Relaxed structures from a DFT study of interstitial Ar in Te (P3121)

They can include metastable forms and reference structures, such as a clean host or a free molecule. Learned potentials proposed many of the starting structures, and made any amorphous part.

A periodic cell (ArTe54), relaxed in r2SCAN+rVV10 with forces of up to 0.11 eV/Å left:
55
Lattice="-13.4167 0 0 -6.7084 -11.6192 0 -6.7084 3.8731 11.8911" pbc="T T T"
Te -9.51 -8.765 0.021
Te -13.7 -8.696 0.005
Te -11.764 -4.967 0.051
Ar -16.489 -10.081 0.948
Te -3.263 0.01 1.95
Te -7.771 -7.645 2.034
Te -16.989 -7.23 1.968
Te -14.527 -3.853 1.966
Te -5.545 -3.788 1.983
Te -12.432 -0.134 1.964
Te -12.048 -7.661 2.056
Te -9.985 -3.942 2.082
Te -7.496 -0.372 2.064
Te -13.941 -6.72 3.938
Te -16.256 -2.792 3.924
Te -14.067 1.022 3.912
Te -5.009 1.029 3.935
Te -18.659 -6.406 3.995
Te -11.799 -2.888 3.999
Te -7.311 -2.863 4.021
Te -9.295 0.717 4.008
Te -9.527 -6.706 4.064
Te -18.442 -8.712 5.812
Te -13.962 -8.846 5.945
Te -16.291 -4.917 5.932
Te -14.07 -1.078 5.928
Te -22.947 -8.911 5.951
Te -11.834 -4.966 6.044
Te -9.48 -1.234 6.017
Te -18.478 -1.092 5.953
Te -20.791 -4.95 6.085
Te -16.712 -7.698 7.828
Te -12.219 0.08 7.806
Te -21.074 -7.875 7.87
Te -18.881 -3.82 7.939
Te -14.494 -3.844 7.92
Te -16.678 -0.03 7.949
Te -12.243 -7.76 7.96
Te -7.669 -0.011 7.952
Te -10.098 -3.881 8.067
Te -18.415 -6.624 9.818
Te -11.928 -2.517 9.79
Te -13.982 1.071 9.825
Te -9.531 1.105 9.772
Te -22.782 -7.042 9.858
Te -14.033 -6.697 9.863
Te -20.607 -2.766 9.919
Te -16.233 -2.788 9.896
Te -18.436 0.996 9.911
Te -12.122 -4.439 11.847
Te -9.652 -0.941 11.846
Te -7.436 2.744 11.847
Te -11.726 2.84 11.83
Te -14.04 -0.986 11.884
Te -16.068 2.387 11.876

A periodic cell (ArTe54, charge -2), relaxed in r2SCAN+rVV10 with forces of up to 0.14 eV/Å left:
55
Lattice="-13.4167 0 0 -6.7084 -11.6192 0 -6.7084 3.8731 11.8911" pbc="T T T"
Te -7.463 -5.059 0.044
Te -5.104 -1.246 0.03
Te -9.601 -8.994 0.059
Te -13.678 -8.772 0.057
Te -11.698 -4.965 0.073
Te -9.208 -1.42 0.055
Ar -16.538 -10.087 1.106
Te -17.018 -7.135 1.854
Te -14.58 -3.801 1.895
Te -12.523 -0.078 1.926
Te -3.266 0.026 1.943
Te -7.774 -7.674 1.986
Te -5.58 -3.777 1.954
Te -11.998 -7.699 2.072
Te -9.913 -3.923 2.094
Te -7.342 -0.289 2.102
Te -13.9 -6.761 3.949
Te -18.703 -6.38 3.909
Te -16.282 -2.734 3.858
Te -14.131 1.149 3.854
Te -11.768 -2.865 3.994
Te -4.95 1.009 3.987
Te -9.464 -6.72 4.064
Te -7.26 -2.887 4.051
Te -9.156 0.776 4.11
Te -18.609 -8.854 5.766
Te -16.431 -5.046 5.88
Te -14.21 -1.188 5.875
Te -22.905 -8.892 6.038
Te -13.909 -8.897 6.009
Te -11.811 -4.982 6.017
Te -18.427 -1.141 6.042
Te -20.752 -4.988 6.128
Te -9.407 -1.222 6.079
Te -16.828 -7.66 7.728
Te -12.329 0.089 7.706
Te -14.598 -3.833 7.83
Te -20.977 -7.807 7.95
Te -12.209 -7.684 7.995
Te -18.808 -3.799 7.974
Te -16.569 0.013 7.989
Te -7.607 0.009 8.008
Te -10.106 -3.825 8.058
Te -12.003 -2.462 9.727
Te -9.553 1.195 9.71
Te -18.428 -6.636 9.812
Te -14.084 -6.59 9.811
Te -13.987 1.061 9.822
Te -22.7 -6.947 9.923
Te -20.56 -2.792 9.938
Te -16.229 -2.828 9.895
Te -18.352 1.036 9.929
Te -12.11 -4.483 11.726
Te -9.712 -0.897 11.773
Te -7.497 2.799 11.788

A periodic cell (ArTe54), relaxed in r2SCAN+rVV10:
55
Lattice="-13.4167 0 0 -6.7084 -11.6192 0 -6.7084 3.8731 11.8911" pbc="T T T"
Te -14.02 -8.876 0.032
Te -11.214 -4.904 0.003
Te -9.362 -1.04 0.028
Te -5.085 -0.963 0.034
Te -16.776 -7.716 1.93
Te -7.742 -7.669 1.941
Te -14.839 -3.934 1.95
Te -12.266 0.11 1.906
Te -12.216 -7.691 1.968
Te -9.653 -3.802 2.044
Te -5.496 -3.798 2.006
Te -3.244 0.118 2.006
Te -7.7 0.113 2.082
Te -11.703 -2.885 3.786
Te -18.52 -6.669 3.895
Te -14.044 -6.688 3.888
Te -9.483 -6.648 3.922
Te -16.38 -2.81 3.935
Te -13.994 1.132 3.889
Te -9.608 1.128 3.89
Te -7.22 -2.721 4
Te -4.973 1.114 4.008
Te -11.771 -4.933 5.832
Te -14.016 -1.098 5.778
Te -9.723 -1.061 5.841
Te -22.912 -8.775 5.935
Te -18.54 -8.791 5.916
Te -14.081 -8.724 5.937
Te -20.71 -4.914 5.942
Te -16.356 -4.941 5.893
Te -18.389 -0.932 6.019
Te -10.018 -3.881 7.84
Te -14.483 -3.814 7.762
Te -16.342 0.049 7.823
Te -12.225 0.002 7.803
Te -8.162 0.057 7.829
Te -21.122 -7.685 7.923
Te -16.764 -7.685 7.898
Te -12.282 -7.631 7.892
Te -18.925 -3.864 7.926
Te -14.055 -6.434 9.77
Te -11.831 -2.842 9.766
Te -16.154 -2.722 9.801
Te -13.903 1.091 9.831
Te -9.995 1.083 9.764
Te -22.892 -6.697 9.886
Te -18.484 -6.636 9.887
Te -20.739 -3.016 9.868
Te -17.84 1.147 9.867
Ar -20.599 0.133 10.821
Te -11.843 -4.917 11.814
Te -16.255 -4.811 11.829
Te -7.424 3.203 11.836
Te -9.972 -1.146 11.878
Te -13.963 -0.998 11.868

A periodic cell (ArTe54, charge -2), relaxed in r2SCAN+rVV10 with forces of up to 0.17 eV/Å left:
55
Lattice="-13.4167 0 0 -6.7084 -11.6192 0 -6.7084 3.8731 11.8911" pbc="T T T"
Te -13.944 -8.905 0.036
Te -11.632 -4.805 0.14
Te -9.441 -1.12 0.067
Te -7.906 -7.85 1.848
Te -14.889 -3.744 1.789
Te -16.741 -7.796 1.933
Te -5.617 -4.028 1.895
Te -3.426 -0.021 1.887
Te -12.14 -7.889 2.007
Te -9.62 -3.887 2.005
Te -7.619 -0.053 2.045
Te -12.322 0.035 1.954
Te -16.645 -2.621 3.744
Te -18.556 -6.7 3.817
Te -14.082 1.2 3.839
Te -14.005 -7.109 3.941
Te -9.464 -6.768 3.951
Te -7.164 -2.934 4.003
Te -9.426 0.932 3.982
Te -5.036 0.957 3.993
Te -11.069 -2.715 4.059
Ar -13.819 -4.001 4.731
Te -18.571 -8.858 5.878
Te -16.697 -4.904 5.915
Te -14.184 -0.892 5.89
Te -14.025 -9.097 6.003
Te -22.977 -8.966 6.035
Te -20.685 -5.113 6.066
Te -11.241 -5.069 6.139
Te -18.526 -1.183 6.062
Te -9.328 -1.207 6.056
Te -16.812 -7.727 7.85
Te -12.319 0.03 7.843
Te -12.169 -7.795 7.932
Te -14.832 -3.836 7.852
Te -21.082 -7.745 7.958
Te -18.856 -3.834 8.017
Te -16.571 0.089 7.986
Te -9.632 -3.895 8.085
Te -7.68 0.062 8.123
Te -18.512 -6.653 9.821
Te -14.047 -6.698 9.797
Te -11.747 -2.93 9.774
Te -9.701 1.127 9.827
Te -22.842 -6.739 9.919
Te -16.399 -2.679 9.855
Te -13.98 1.067 9.87
Te -20.599 -2.779 10.023
Te -18.315 1.13 9.965
Te -16.476 -5.206 11.846
Te -11.796 -4.999 11.826
Te -14.148 -1.413 11.84
Te -9.802 -1.086 11.767
Te -7.425 2.862 11.825
Te -11.984 2.528 11.883

A periodic cell (ArTe54, charge -2), relaxed in r2SCAN+rVV10:
55
Lattice="-13.4167 0 0 -6.7084 -11.6192 0 -6.7084 3.8731 11.8911" pbc="T T T"
Te -18.407 -8.919 0.001
Te -5.082 -1.362 0.011
Te -9.578 -9.125 0.059
Te -7.315 -5.266 0.087
Te -14.088 -1.066 0.1
Te -9.786 -3.805 1.751
Te -5.458 -3.946 1.903
Te -16.577 -7.748 1.955
Te -12.146 -7.749 1.996
Te -7.648 -7.608 1.963
Te -14.459 -3.889 2.033
Te -7.6 0.057 1.952
Te -12.042 0.129 2.058
Te -2.982 0.033 2.173
Te -11.498 -2.776 3.618
Te -7.384 -2.918 3.727
Te -18.329 -6.749 3.914
Te -13.907 -6.735 3.945
Te -9.527 -6.599 3.868
Te -16.367 -2.956 3.902
Te -9.377 1.09 3.886
Te -13.776 1.265 3.938
Te -4.956 0.903 3.957
Te -5.461 -1.426 5.61
Ar -13.542 -1.914 5.662
Te -9.578 -1.12 5.84
Te -18.52 -9.057 5.864
Te -22.68 -8.825 5.929
Te -7.418 -5.108 5.861
Te -11.666 -5.03 5.856
Te -14.007 -8.918 5.977
Te -16.329 -5.206 5.958
Te -15.081 0.32 7.441
Te -19.001 -3.968 7.839
Te -9.965 -3.834 7.832
Te -20.97 -7.501 7.908
Te -7.789 -0.022 7.911
Te -16.591 -7.787 7.952
Te -12.202 -7.816 7.99
Te -14.552 -4.115 8.003
Te -11.953 0.235 8.019
Te -17.616 -0.402 8.079
Te -22.84 -6.608 9.819
Te -20.675 -2.869 9.822
Te -11.663 -2.82 9.81
Te -18.317 -6.793 9.943
Te -16.289 -3.123 9.947
Te -9.37 1.161 9.93
Te -13.941 -6.729 9.955
Te -13.636 1.262 10.047
Te -18.703 1.218 10.152
Te -16.221 2.813 11.804
Te -20.674 -5.002 11.886
Te -22.904 -1.112 11.883
Te -18.565 -1.085 11.874

A periodic cell (ArTe54), relaxed in r2SCAN+rVV10 with forces of up to 0.15 eV/Å left:
55
Lattice="-13.4167 0 0 -6.7084 -11.6192 0 -6.7084 3.8731 11.8911" pbc="T T T"
Te -13.997 -8.927 0.022
Te -9.492 -1.135 0.038
Te -11.686 -4.877 0.142
Te -16.752 -7.841 1.925
Te -7.78 -7.79 1.877
Te -5.545 -3.933 1.908
Te -14.872 -3.797 1.855
Te -12.214 -7.872 2.003
Te -9.656 -3.894 1.963
Te -12.319 -0.015 1.965
Te -7.697 -0.042 2.021
Te -3.345 0.006 1.958
Te -16.659 -2.744 3.821
Te -18.552 -6.794 3.854
Te -9.451 -6.699 3.91
Te -7.194 -2.853 3.95
Te -14.067 1.15 3.869
Te -14.052 -7.11 3.953
Te -11.135 -2.772 4.025
Te -9.473 0.909 3.988
Te -5.069 1.032 3.969
Ar -13.869 -4.031 4.82
Te -18.566 -8.87 5.897
Te -9.542 -8.798 5.934
Te -14.153 -0.886 5.895
Te -14.025 -9.059 6.02
Te -20.668 -4.957 5.978
Te -16.717 -4.971 5.958
Te -11.198 -4.951 6.048
Te -9.356 -1.156 6.044
Te -18.502 -1.051 6.006
Te -21.152 -7.765 7.925
Te -16.785 -7.778 7.874
Te -12.209 -7.814 7.931
Te -14.824 -3.941 7.886
Te -12.292 -0.008 7.862
Te -18.907 -3.871 7.997
Te -16.635 0.037 7.97
Te -9.62 -3.881 8.081
Te -7.683 0.004 8.101
Te -14.045 -6.768 9.813
Te -18.515 -6.724 9.842
Te -11.729 -2.963 9.769
Te -9.649 1.057 9.834
Te -22.899 -6.763 9.908
Te -16.366 -2.839 9.903
Te -13.992 1.02 9.863
Te -20.622 -2.817 10.031
Te -18.367 1.028 9.991
Te -11.808 -5.017 11.812
Te -14.031 -1.185 11.796
Te -9.778 -1.097 11.798
Te -16.34 -5.004 11.862
Te -11.841 2.775 11.869
Te -7.414 2.812 11.858

A periodic cell (ArTe54), relaxed in r2SCAN+rVV10 with forces of up to 0.14 eV/Å left:
55
Lattice="-13.4167 0 0 -6.7084 -11.6192 0 -6.7084 3.8731 11.8911" pbc="T T T"
Te -13.404 -8.788 0.05
Te -7.322 -4.895 0.029
Te -9.544 -1.275 0.029
Te -11.601 -4.978 0.053
Te -17.053 -7.796 1.931
Te -14.514 -3.834 1.895
Te -12.308 -0.005 1.913
Te -7.739 -0.032 1.948
Te -3.253 0.019 1.944
Te -7.714 -7.708 2.023
Te -5.456 -3.81 1.993
Te -11.84 -7.708 2.088
Te -9.926 -3.831 2.113
Te -13.945 -6.805 3.786
Te -18.599 -6.689 3.94
Te -16.224 -2.811 3.893
Te -11.867 -2.785 3.877
Te -14.039 1.046 3.878
Te -9.562 0.996 3.851
Te -5.003 1.029 3.922
Te -9.433 -6.645 4.048
Te -7.188 -2.812 4.005
Te -14.016 -8.853 5.835
Te -16.25 -5.024 5.818
Te -11.987 -4.949 5.836
Te -22.931 -8.882 5.939
Te -18.575 -8.854 5.895
Te -18.434 -1.086 5.945
Te -14.07 -1.076 5.903
Te -9.633 -1.03 5.907
Te -20.629 -4.84 6.052
Te -16.712 -7.764 7.787
Te -12.252 -7.807 7.843
Te -14.471 -3.901 7.827
Te -10.384 -3.785 7.798
Te -21.147 -7.843 7.926
Te -18.59 -3.858 7.861
Te -16.638 -0.001 7.929
Te -12.282 0.029 7.882
Te -7.814 0.026 7.892
Te -14.065 -6.762 9.768
Te -18.374 -6.664 9.823
Te -12.178 -2.733 9.755
Te -9.578 1.191 9.787
Te -22.985 -7.049 9.866
Te -16.132 -2.817 9.858
Te -20.084 -2.741 9.913
Te -18.419 0.962 9.89
Te -14.005 1.055 9.885
Ar -22.804 -3.976 10.784
Te -9.659 -0.835 11.819
Te -7.371 2.783 11.811
Te -11.769 2.857 11.847
Te -12.231 -4.965 11.886
Te -16.178 -4.916 11.889

A periodic cell (ArTe54), relaxed in r2SCAN+rVV10 with forces of up to 0.13 eV/Å left:
55
Lattice="-13.4167 0 0 -6.7084 -11.6192 0 -6.7084 3.8731 11.8911" pbc="T T T"
Te -18.441 -8.764 0.014
Te -14.049 -8.797 0.028
Te -16.368 -5.176 0.009
Te -11.819 -4.859 0.011
Te -9.531 -1.047 0.019
Te -7.838 -7.655 1.917
Te -3.658 0.266 1.884
Te -12.277 -7.669 2.005
Te -5.603 -3.959 1.96
Te -9.972 -3.849 1.97
Te -7.737 0.024 2.018
Te -11.843 0.297 2.022
Te -16.669 -7.777 2.061
Te -14.66 -4.305 2.064
Ar -14.56 -1.296 2.994
Te -9.553 -6.645 3.918
Te -7.307 -2.855 3.936
Te -18.452 -6.808 4.022
Te -14.055 -6.758 4.021
Te -11.615 -2.796 3.972
Te -9.424 1.08 4.038
Te -5.248 1.196 3.953
Te -20.251 -10.159 4.064
Te -16.523 -3.395 4.053
Te -9.593 -8.776 5.905
Te -5.135 -0.998 5.925
Te -7.352 -4.955 5.955
Te -11.756 -4.904 5.952
Te -9.493 -1.095 6.039
Te -13.798 -0.766 6.025
Te -18.368 -8.866 6.104
Te -14.021 -8.826 6.093
Te -16.379 -5.304 6.094
Te -21.204 -7.729 7.906
Te -12.094 -7.657 7.918
Te -18.973 -3.863 7.929
Te -14.551 -3.837 7.858
Te -9.959 -3.841 7.948
Te -16.784 0.046 7.885
Te -7.721 -0.008 8.037
Te -12.075 0.072 8.032
Te -16.633 -7.783 8.171
Te -16.308 -2.791 9.804
Te -11.779 -2.803 9.849
Te -22.91 -6.657 9.889
Te -18.587 -6.681 9.896
Te -13.814 -6.521 9.873
Te -20.718 -2.813 9.894
Te -18.467 1.143 9.89
Te -14.009 1.078 9.882
Te -9.443 0.985 10.053
Te -16.387 -4.858 11.831
Te -14.111 -1.077 11.828
Te -11.995 2.804 11.876
Te -20.416 3.134 11.861

A periodic cell (ArTe54, charge -2), relaxed in r2SCAN+rVV10:
55
Lattice="-13.4167 0 0 -6.7084 -11.6192 0 -6.7084 3.8731 11.8911" pbc="T T T"
Te -9.421 -8.676 0.034
Te -12.088 -5.311 0.005
Te -14.023 -1.066 0.022
Te -18.567 -8.778 0.134
Te -7.308 -5.012 0.103
Te -16.248 -4.827 0.076
Te -9.826 -1.436 0.052
Ar -14.978 -8.594 0.186
Te -5.073 -1.329 0.329
Te -12.105 -7.576 1.985
Te -10.102 -3.863 1.993
Te -14.409 -3.746 2.024
Te -7.906 -0.185 2.012
Te -12.232 0.051 2.022
Te -3.232 0.095 2.045
Te -7.682 -7.66 2.092
Te -5.508 -4.005 2.181
Te -16.834 -7.565 2.305
Te -11.753 -10.336 3.855
Te -13.923 -6.626 3.895
Te -9.564 0.997 3.941
Te -9.485 -6.548 4.013
Te -7.339 -2.89 4.015
Te -11.755 -2.803 3.997
Te -16.153 -2.699 3.996
Te -13.991 1.129 3.969
Te -18.548 -6.634 4.212
Te -13.948 -8.866 5.928
Te -7.64 -5.152 5.877
Te -5.319 -1.069 5.915
Te -9.712 -8.986 5.961
Te -11.812 -4.939 6.017
Te -16.123 -4.824 6.008
Te -14.001 -1.017 6.001
Te -9.554 -1.02 5.964
Te -18.453 -8.863 6.066
Te -16.332 -7.856 7.731
Te -19.034 -3.375 7.69
Te -21.345 -7.818 7.923
Te -16.822 0.083 7.892
Te -7.637 0.296 7.894
Te -12.089 -7.662 7.986
Te -9.957 -3.761 8.041
Te -14.326 -3.705 8.011
Te -12.185 0.03 8.02
Te -17.808 -5.98 9.236
Te -20.648 -2.641 9.771
Te -23.183 -6.918 9.854
Te -13.907 -6.653 9.884
Te -18.556 1.018 9.9
Te -9.452 1.164 9.871
Te -11.69 -2.78 10.006
Te -16.069 -2.623 9.951
Te -13.968 0.991 9.977
Te -19.644 -6.916 11.016

A periodic cell (ArTe117, charge -2), relaxed in r2SCAN+rVV10:
118
Lattice="11.1806 11.6192 5.9455 -11.1806 11.6192 -5.9455 -6.7084 11.6192 11.8911" pbc="T T T"
Te -10.068 11.65 -3.967
Te -4.948 8.785 -2.068
Te -7.32 12.694 -2.007
Te -5.046 16.519 -2.042
Te -9.544 16.574 -1.987
Te -7.317 10.546 -0.054
Te -5.039 6.72 -0.04
Te -0.566 6.702 0.049
Te -2.83 10.503 0.019
Te -0.643 14.301 0.042
Te -9.54 14.416 -0.017
Te -5.037 14.391 -0.039
Te -7.14 18.258 -0.029
Te -2.888 18.271 -0.026
Te -0.697 22.214 0.011
Te -11.63 18.325 0.103
Te -5.529 11.587 1.925
Te -7.673 15.403 1.91
Te -3.276 15.417 1.938
Te -9.587 19.281 1.892
Te -14.89 19.424 1.937
Te -1.061 3.924 2.012
Te 3.377 3.875 1.962
Te -3.305 7.736 1.982
Te 1.212 7.74 2.034
Te -1.066 11.537 2.006
Te -12.162 15.407 1.984
Te 1.131 15.397 1.975
Te -1.126 19.339 1.975
Te 3.004 19.274 2.033
Te -5.369 19.37 1.966
Te -3.296 23.272 2.013
Te 3.433 11.608 2.068
Te -5.153 8.823 3.895
Te -7.31 12.662 3.907
Te -9.366 16.525 3.924
Te -5.045 16.525 3.903
Te -0.645 16.514 3.937
Te 3.856 16.56 3.933
Te -11.144 20.397 3.931
Te -7.143 20.443 3.932
Te -2.844 4.96 4.01
Te -0.567 8.773 4.029
Te 3.92 8.797 3.966
Te -2.872 12.606 3.963
Te 1.613 12.699 3.978
Te 6.131 12.727 3.981
Te 1.452 20.408 4.018
Te -2.889 20.471 3.957
Te -5.09 24.35 3.989
Te -0.652 24.323 3.961
Ar -13.922 19.374 4.958
Te -5.114 14.408 5.935
Te -0.653 14.387 5.92
Te 3.898 14.471 5.941
Te -2.849 18.326 5.924
Te -7.329 26.052 5.938
Te -2.9 10.526 5.976
Te 1.683 10.565 5.996
Te 6.123 10.61 5.96
Te -9.489 14.428 5.958
Te 8.348 14.485 5.973
Te 1.542 18.239 5.982
Te -11.13 18.299 5.97
Te -7.131 18.345 5.982
Te -9.403 22.206 5.991
Te -0.661 22.211 5.973
Te -5.073 22.255 6.003
Te -14.044 22.459 5.991
Te -2.834 26.061 5.967
Te -1.111 11.597 7.931
Te -5.62 11.673 7.914
Te 3.448 11.66 7.94
Te 1.14 15.439 7.885
Te -7.711 15.537 7.918
Te -3.336 15.491 7.888
Te 5.663 15.526 7.919
Te 3.359 19.34 7.887
Te -1.056 19.361 7.91
Te 1.199 23.218 7.91
Te -12.193 23.323 7.929
Te -9.976 27.082 7.872
Te -5.555 27.082 7.927
Te -9.618 19.449 8.022
Te -5.378 19.431 7.958
Te -7.685 23.32 7.987
Te -3.28 23.274 7.99
Te -0.647 16.519 9.844
Te -5.573 32.149 9.849
Te 1.643 12.681 9.892
Te -7.376 12.78 9.877
Te -2.879 12.774 9.873
Te 3.803 16.527 9.861
Te -9.484 16.614 9.893
Te -5.082 16.582 9.882
Te -2.793 20.424 9.921
Te 1.609 20.399 9.884
Te -9.536 24.294 9.923
Te -0.536 24.262 9.917
Te -2.81 27.884 9.889
Te -7.388 28.108 9.893
Te -7.159 20.492 9.956
Te -5.041 24.296 9.984
Te 5.927 18.311 11.821
Te -0.612 14.448 11.85
Te -5.142 14.461 11.885
Te -2.836 18.293 11.891
Te 1.557 18.266 11.869
Te -0.574 22.163 11.922
Te 3.825 22.169 11.878
Te -2.801 25.931 11.944
Te -5.035 22.161 11.978
Te -5.557 29.793 11.951
Te -1.032 19.35 13.853
Te 3.322 19.357 13.851
Te 1.197 23.253 13.894
Te -1.035 27.129 13.879
Te 1.552 20.44 15.841

A periodic cell (ArTe54), relaxed in r2SCAN+rVV10 with forces of up to 0.11 eV/Å left:
55
Lattice="-13.4167 0 0 -6.7084 -11.6192 0 -6.7084 3.8731 11.8911" pbc="T T T"
Te -14.049 -1.063 0.047
Te -18.517 -8.864 0.146
Te -9.42 -8.687 0.137
Te -7.281 -5.086 0.127
Te -11.879 -5.04 0.133
Te -2.868 -4.801 0.055
Te -9.723 -1.229 0.103
Te -5.22 -1.371 0.283
Te -14.472 -3.723 2.04
Te -3.385 0.025 2.004
Te -12.091 -7.638 2.054
Te -5.432 -4.035 2.135
Te -10.047 -3.901 2.061
Te -7.919 -0.086 2.056
Te -12.27 0.023 2.052
Te -16.702 -7.705 2.236
Te -7.627 -7.697 2.158
Te -13.949 -6.603 3.824
Te -5.169 1.248 3.844
Te -7.315 -2.982 3.98
Te -11.776 -2.831 4.026
Te -16.221 -2.698 4.02
Te -9.63 1.008 3.986
Te -14.033 1.086 4.002
Te -18.407 -6.718 4.143
Te -9.401 -6.604 4.083
Te -13.913 -8.82 5.858
Te -7.44 -5.105 5.91
Te -9.675 -1.131 5.894
Te -5.199 -0.935 5.918
Te -23.001 -8.84 6.01
Te -11.876 -5.034 6.034
Te -16.189 -4.793 6.032
Te -14.023 -1.045 6.019
Te -18.483 -8.881 6.063
Te -16.361 -7.978 7.717
Te -19.035 -3.403 7.747
Te -7.755 0.297 7.794
Te -12.168 -7.763 7.986
Te -10.071 -3.91 7.981
Te -14.391 -3.762 8.049
Te -12.239 -0.024 8.024
Te -16.78 0.063 7.951
Te -21.321 -7.83 8.073
Te -17.568 -6.021 9.339
Te -20.774 -2.114 9.386
Te -13.937 -6.711 9.915
Te -9.566 1.153 9.918
Te -23.207 -6.854 9.981
Te -11.719 -2.88 10.008
Te -16.093 -2.678 10.019
Te -14.027 0.91 9.995
Te -18.507 1.033 9.959
Te -19.661 -6.93 10.794
Ar -21.487 -4.285 11.662

A periodic cell (ArTe117, charge -2), relaxed in r2SCAN+rVV10:
118
Lattice="11.1806 11.6192 5.9455 -11.1806 11.6192 -5.9455 -6.7084 11.6192 11.8911" pbc="T T T"
Te -9.711 11.255 -4.213
Te -10.925 13.297 -2.828
Te -5.079 8.78 -1.987
Te -7.188 12.619 -1.982
Te -9.457 16.636 -1.935
Te -5.131 16.592 -1.913
Te -0.759 6.838 -0.06
Te -5.06 6.773 0.038
Te -7.262 10.596 0.023
Te -2.853 10.598 0.009
Te -9.405 14.548 0.024
Te -5.054 14.496 0.05
Te -11.895 18.047 0.015
Te -7.326 18.36 0.025
Te -0.605 22.145 -0.047
Te -0.685 14.484 0.082
Te -2.964 18.478 0.117
Te -1.127 4.389 1.746
Te -12.094 15.412 1.945
Te -10.044 19.24 1.92
Te 3.497 3.928 2.027
Te 1.072 7.754 1.981
Te -3.287 7.897 1.986
Te -1.046 11.613 1.989
Te 3.352 11.588 1.958
Te -5.496 11.653 2.005
Te 1.166 15.484 2.012
Te -14.478 19.328 1.968
Te 3.466 19.279 1.971
Te -3.279 15.533 2.052
Te -7.67 15.565 2.054
Te -5.564 19.397 2.051
Te -1.066 19.383 2.057
Te -3.421 23.216 2.114
Te -2.769 4.746 3.882
Te -11.748 20.297 3.929
Te -0.688 8.646 4.016
Te -5.077 8.802 3.99
Te 3.815 8.788 3.972
Te -2.813 12.622 3.983
Te 1.604 12.601 3.96
Te -7.279 12.711 3.98
Te 6.066 12.704 4.007
Te -0.571 16.503 4.024
Te 3.88 16.494 4.008
Te -9.449 16.62 4.011
Te -5.047 16.557 4.039
Te 1.686 20.313 3.98
Te -7.401 20.357 4
Te -5.355 24.092 3.986
Te -2.823 20.32 4.091
Te -1.675 24.188 4.886
Te 1.574 10.526 5.921
Te -9.51 14.521 5.949
Te 8.32 14.583 5.911
Te -11.809 18.237 5.924
Te -7.391 18.255 5.939
Te -13.781 22.063 5.907
Te -9.538 22.236 5.949
Te -2.84 10.541 5.954
Te -7.329 10.645 5.965
Te 6.07 10.633 5.989
Te -0.573 14.43 5.995
Te -5.06 14.461 6.003
Te 3.93 14.493 6.022
Te -2.809 18.224 6.025
Te 1.69 18.308 6.014
Te -5.221 22.037 5.974
Te -7.507 26.166 6.04
Te -0.613 21.982 6.2
Ar -3.888 26.15 6.332
Te -5.518 11.612 7.945
Te -0.997 11.555 7.906
Te 3.406 11.551 7.904
Te -5.554 19.324 7.937
Te -10.021 19.355 7.914
Te -12.098 23.211 7.948
Te -7.803 23.381 7.912
Te -7.746 15.515 7.964
Te -3.275 15.464 7.999
Te 1.229 15.46 7.963
Te -0.996 19.204 8.028
Te 3.455 19.412 7.979
Te -3.402 23.066 7.953
Te 1.203 23.267 7.978
Te -10.079 27.183 7.985
Te 5.759 15.565 8.052
Te -5.937 27.352 8.181
Te -7.283 20.546 9.8
Te -2.717 28.071 9.796
Te -7.27 12.635 9.937
Te -2.75 12.556 9.93
Te 1.628 12.646 9.893
Te -9.598 16.602 9.863
Te -2.799 20.343 9.944
Te -9.566 24.345 9.94
Te -5.1 24.258 9.886
Te -0.594 24.404 9.863
Te -5.044 31.991 9.915
Te -0.579 16.483 9.96
Te -5.061 16.557 9.955
Te 3.873 16.563 9.955
Te 1.64 20.451 9.951
Te -7.63 28.304 10.126
Te -5.141 22.157 11.846
Te -2.833 26.073 11.845
Te -0.589 14.424 11.933
Te -4.966 14.504 11.93
Te -2.817 18.316 11.942
Te 6.038 18.349 11.917
Te 1.619 18.391 11.929
Te -0.62 22.297 11.885
Te -5.076 29.941 11.899
Te -1.068 19.388 13.915
Te 3.359 19.446 13.937
Te 1.131 23.29 13.888
Te -1.077 27.082 13.872
Te 1.544 20.505 15.902
